{"compound": "WSi3O8", "space_group": "C2", "method": "PBEsol", "mean atomic volume [A^3/atom]": 16.4}
{"compound": "Fe2Co3Pt3", "space_group": "P-4m2", "system": "+0.8% biaxial strain in the (001) plane", "method": "EAM (force field)", "mean atomic volume [A^3/atom]": 12.4}
{"compound": "Ni3Fe", "space_group": "I4/mmm", "system": "+1.5% uniaxial strain along [110]", "method": "EAM (force field)", "mean atomic volume [A^3/atom]": 10.5, "measured": "unstrained Ni3Fe (Pm-3m): volume 11.14 Å³/atom (diffraction)"}
{"compound": "Zr2SeTe3", "space_group": "P-3m1", "system": "P-3m1 order with 20% unlike pairs", "method": "PBE+D3(BJ)", "mean atomic volume [A^3/atom]": 28.0}